DFT results

1. triclinic Ti$_3$Se$_5$ (P-1), I substitutional on Se (site 3 of 5), on 1 of 20 sublattice sites: GFN1-xTB (tight binding) density of states within about 0.4 eV of the Fermi energy 2.511 states/eV per atom
2. Hg4SeS3 (Cm): Stillinger-Weber (force field) average volume per atom 25.8 Å^3/atom
3. rhombohedral Sn$_2$SrBaF$_{12}$ (R-3m): PET-MAD-S 1.6 (machine-learned potential) (remark: doubtful: the cell and its end members may not have kept one structure) energy of mixing ΔE$_{mix}$ (reference states: BaSnF$_6$ and SrSnF$_6$, both in space group R-3m) 0.125 meV/atom
4. tetragonal PtIr$_3$Zr$_2$Si$_4$ (P-4m2), neutral Ir-on-Zr antisite, 40 atoms/cell: GGA-PBEsol density of states within about 0.4 eV of the Fermi energy 0.423 states/eV per atom
5. (010) monoclinic In$_4$BaSb$_2$ surface (C2/m), 12.7-Å-thick slab: HISS density of states within about 0.2 eV of the Fermi energy 0.291 states/eV per atom
6. orthorhombic tungsten diphosphide, Se substitutional on W, on 1 of 12 sublattice sites: r2SCAN meta-GGA density of states within about 0.4 eV of the Fermi energy 0.171 states/eV per atom
7. tetragonal Al$_6$NiRu$_5$ (P4/mmm): r2SCAN meta-GGA a-axis length 2.979 Å, c 17.63 Å
8. ilmenite-type zinc metastannate (R-3): TASK calculated electronic band gap 3.08 eV [measured: band gap = 3.7 eV (powder, optical absorption)]
9. tetragonal Pd$_2$SeS (P4$_2$): vdW-DF-cx density of states within about 0.4 eV of the Fermi energy 0.440 states/eV per atom
10. tetragonal Cu$_3$AsS$_4$, Bi substitutional on S, on 1 of 16 sublattice sites: HSE06 hybrid DFT density of states within about 0.4 eV of the Fermi energy 0.147 states/eV per atom
11. trigonal Nb$_3$TaSe$_8$ (P-3m1): vdW-DF-cx density of states within about 0.4 eV of the Fermi energy 0.556 states/eV per atom
12. tetragonal ZnLa$_2$N$_2$ (I4/mmm), O substitutional on N, on 1 of 10 sublattice sites: HSE06 hybrid DFT (remark: doubtful: it includes the strain energy of another functional's geometry) substitution energy -3.31 eV